PBEsol predicts that Sn2CGe [Pmn21] (at 2 GPa) has a longest Ge–X distance (X = first-shell neighbor) of 2.609 Å and a volume strain ε_V of -2.420 %.

PET-OMAD-S (machine-learned potential) gives ZrSnHf2Si2O12 [C2] (-1% uniaxial strain along [010]) an average volume per atom of 20 Å³ per atom.

MACE-MPA-0 (machine-learned potential) predicts that Fe4PbSi3 [R3] has an average volume per atom of 13 Å³ per atom.

PET-OMAD-S (machine-learned potential) gives PdSe [Fm-3m] an average volume per atom of 17 Å³ per atom. Measurements on PdSe (P42/mbc) find a volume of 19.50 Å³/atom (153 K, diffraction).

PW91 predicts that AlH3 [R-3c] has a minimum optical phonon frequency ω_min at the Γ point (imaginary modes negative) of 311.7 1/cm.

PBE gives cubic barium zirconate [Pm-3m, #221] ([111] axis strained uniaxially by +0.5%) (remark: without LO-TO splitting) an ω_max(Γ) of 469 1/cm. As measured, unstrained BaZrO3 (cubic perovskite, Pm-3m) has a highest zone-centre phonon of 516 cm⁻¹ (single crystal, infrared reflectivity with Kramers-Kronig analysis).

r2SCAN gives trigonal lithium hexafluoromanganate(IV) [P-31c, #163] a net magnetic moment μ of 0.3 μB per atom.

PBE predicts that trigonal NiZnSn2 [P-3m1, #164] has a bulk modulus B of 73 GPa.

PBEsol predicts that BaSr2Ti3O9 [P-3m1] (+1% biaxial strain in the (0001) plane) has an average volume per atom of 12 Å³ per atom.

PBE+D3(BJ) gives PtSTe [P63mc] an average volume per atom of 21 Å³ per atom.

PBE+U predicts that tetragonal Gd2Au2Sn [P4/mbm, #127] has a net magnetic moment μ of 2.9 μB per atom.

PBE predicts that trigonal Ru6CN2 [P312, #149] (remark: doubtful: it includes the strain energy of another functional's geometry) has a formation energy per atom of 0.4 eV/atom.

r2SCAN predicts that GaAlP2 [P-4m2] has a lattice parameter a of 3.867 Å, a lattice parameter c of 5.463 Å, a crystal density of 3.226 g/cm³ and a mean nearest-neighbour distance of 2.367 Å.

r2SCAN predicts that orthorhombic ordered Hf0.8Ti0.2C [Immm, #71] (+0.8% isotropic strain within the (100) plane) has a density of states N(E) averaged over approximately E_F ± 0.2 eV of 0.123 states/eV per atom, an E(ε) − E(0) of 2.699 meV atom⁻¹ and a mean in-plane stress σ_∥ (positive = tensile) of 4.540 GPa.

PBEsol predicts that tetragonal SiZrO4 [P-4m2, #115] (under an applied pressure of 3 GPa) has an average volume per atom of 10 Å³ per atom. As measured, SiZrO4 (I41/amd) at ambient pressure has a volume of 10.99 Å³/atom (diffraction).

LDA predicts that CSi3 [P3m1] (+1% biaxial strain in the (0001) plane, other dimensions held) has a density of states N(E) averaged over approximately E_F ± 0.2 eV of 0.166 states/eV per atom.

PET-OMAD-S (machine-learned potential) predicts that an isolated sheet of GeBi2Te4 (uniaxial ΔL/L_0 = -1% along the in-plane direction orthogonal to a shortest lattice vector) has an E(ε) − E(0) of 0.394 meV atom⁻¹ and a uniaxial membrane stress (negative in compression) of -0.542 N/m.

PBEsol predicts that trigonal calcium nitride hydride [P-3m1, #164] ([0001] axis strained uniaxially by -3%) (remark: without LO-TO splitting) has an ω_max(Γ) of 809 1/cm.

r2SCAN gives orthorhombic PtPN3 [Amm2, #38] (remark: doubtful: it includes the strain energy of another functional's geometry) a formation energy per atom of 0.4 eV/atom.

PBE+D3(BJ) predicts that trigonal VSnSe4 [P3m1, #156] (same cell size and shape as VSnS4) has a mean nearest-neighbour distance of 2.559 Å and a mean distance d_avg of the 3 nearest atoms from the Se site of 2.560 Å.

PBEsol gives orthorhombic ruthenium diselenide [Pnnm, #58] ([010] axis strained uniaxially by -2.4%) an average volume per atom of 18 Å³ per atom. Experiment gives unstrained RuSe2 (Pa-3) a volume of 17.41 Å³/atom (diffraction).

PET-MAD-S 1.6 (machine-learned potential) predicts that ZrSiC2 [R3m] (remark: doubtful: the cell is unstable against strain in DFT) has a shear modulus (VRH average) of 62.28 GPa, an isotropic Young's modulus in the Voigt–Reuss–Hill (VRH) scheme of 165.0 GPa, an elastic stiffness constant C11 of 274.4 GPa, an elastic stiffness constant C12 of 74.72 GPa, an elastic stiffness constant C13 of 94.44 GPa and an elastic stiffness constant C33 of 346.7 GPa.

PET-OMat-S+D3(BJ) (machine-learned potential) predicts that tetragonal Cd4SSeTe2 [P-42m, #111] (remark: without LO-TO splitting) has an ω_max(Γ) of 243 1/cm.

PBE gives trigonal ZrWMo2N4 [P-3m1, #164] (+2.4% isotropic strain within the (0001) plane) an ε_zz (z normal to the (0001) plane) of -1.256 %.